monoclinic Li3AlF6: theory against experiment

Formation energy. In the lab it is -3384 kJ/mol, or -3.507 eV/atom (formation enthalpy, 298 K, NIST-JANAF thermochemical tables). Calculations give -3.476 eV/atom with r2SCAN.